coesite (silicon(IV) oxide), under uniaxial strain of -2.4% in the [001] direction by HSE06 (remark: doubtful: a label or description may not fit the structure that was computed) → calculated band gap Eg 7.74 eV; vs lab value: unstrained SiO2 (amorphous, fused silica): band gap 9.0 eV (298 K)
TiCo2P2 (I4/mmm) by HSE06 (remark: doubtful: it includes the strain energy of another functional's geometry) → ΔHf -0.69 eV atom⁻¹
Fe3Se4 (triiron tetraselenide) (C2/m, No. 12) by LAK → density of electronic states g(E) within roughly 0.2 eV on either side of the Fermi level 0.440 states/eV per atom, near-EF spin polarization -6.98 %, max. atomic spin moment ms 2.437 Bohr magnetons; vs lab value: ordered moment 2.27 μB (monoclinic Cr3S4 type, powder, for Fe, 4.2 K, neutron diffraction)
Zr4Pt4SnGeSi2 (Pm), -1.2% uniaxial strain along [001] by HSE06 → longest Ge bond length in the first coordination shell 2.682 Å, mean transverse normal strain 0.360 %
IrN2 (iridium dinitride) (Pnnm, No. 58) by TPSS (remark: doubtful: it includes the strain energy of another functional's geometry) → ΔHf 0.54 eV atom⁻¹
CoFe (C2/m) by PBEsol → magnetization M 0.31 Bohr magnetons per atom; vs lab value: CoFe (Pm-3m): saturation moment per atom 2.4 μB (nearly complete atomic order)
PtAuAg2 (R-3m), -2.4% uniaxial strain along [0001] by EAM (force field) → atomic volume 15.9 Å³/atom
cobalt silicide (Co3Si) (P63/mmc, No. 194), under uniaxial strain of +3% in the [0001] direction, other dimensions fixed by PBEsol → density of electronic states g(E) within roughly 0.2 eV on either side of the Fermi level 1.184 states/eV per atom, ΔE vs. the undeformed cell 13.91 meV atom⁻¹, uniaxial normal stress (compression negative) 14.10 GPa
C3H5I5NNb (Pna21) by r2SCAN+D3(BJ) → atomic volume 24.0 Å³/atom
C7H5P (Pc, No. 7) by HSE06+D3 → conduction-band effective mass 2.21 m0
AlCl3 (aluminum trichloride) (P21/c, No. 14), P = 8 GPa by HSE06+D3(BJ) → calculated band gap Eg 5.43 eV
ZrGe (zirconium monogermanide) (F-43m, No. 216) by r²SCAN → atomic volume 28.7 Å³/atom
TiCr2AlC2 (chromium titanium aluminium carbide) (P63/mmc, No. 194) by PET-OMat-S (machine-learned potential) → atomic volume 11.0 Å³/atom
ruthenium germanide (Ru2Ge3) (R-3c, No. 167), +1% equibiaxial strain in (10-10), other strain components zero by HSE06 → calculated minimum direct band gap 1.118 eV, ΔE vs. the undeformed cell 3.923 meV atom⁻¹, mean in-plane normal stress in the tension-positive convention 3.761 GPa; vs lab value: unstrained Ru2Ge3 (tetragonal high-temperature phase, P-4c2): band gap 0.34 eV (high-temperature phase, gap derived from resistivity, resistivity vs temperature)
Sc-Pt-Cu-Al compound ScPtCuAl (F-43m, No. 216) by r2SCAN+D3(BJ)-ATM → calculated band gap Eg 0.00 eV
CN (P63mc, No. 186) by r²SCAN → density of electronic states g(E) within roughly 0.2 eV on either side of the Fermi level 0.412 states/eV per atom, average electron speed at the Fermi level 5.345 10⁵ m/s, E − E(Pnnm) 1711 meV atom⁻¹
zirconium vanadium oxide (ZrV2O6) (Cm, No. 8), FM configuration by HSE06 → max. atomic spin moment ms 1.002 Bohr magnetons
In2Pb2S3Po2 (P-3m1, No. 164), +2.4% equibiaxial strain in (0001), other strain components zero by r2SCAN+rVV10 → ΔE vs. the undeformed cell 9.555 meV atom⁻¹, mean in-plane normal stress in the tension-positive convention 2.193 GPa
Nb-Pt-Zn compound NbPt6Zn (Cmmm, No. 65) by PET-OMat-S (machine-learned potential) → bulk elastic modulus 217 GPa
hafnium platinum selenide (HfPtSe4) (P1, No. 1) by LDA → conduction-band effective mass 0.67 m0
GaAl7N2As6 (Pm) by LAK → density of electronic states g(E) within roughly 0.4 eV on either side of the Fermi level 0.068 states/eV per atom
Magnéli phase purple tungsten oxide, +0.75% (001) biaxial strain by r²SCAN → atomic volume 13.3 Å³/atom; vs lab value: unstrained W18O49 (P2/m): volume 13.13 Å³/atom (diffraction)
C2I4O2Pt2 (C2/c, No. 15) by rev-vdW-DF2 (remark: doubtful) → direction-averaged hole mass mh (harmonic mean) 2.148 m0
In4GaAs2Sb3 (I-4m2, No. 119), under uniaxial strain of +1% in the [100] direction by r²SCAN → c-axis lattice parameter 31.16 Å, ρ 5.536 g/cm^3, mean NN distance 2.708 Å, d_min(Ga–first shell) 2.560 Å, longest Ga bond length in the first coordination shell 2.572 Å, mean transverse normal strain -0.288 %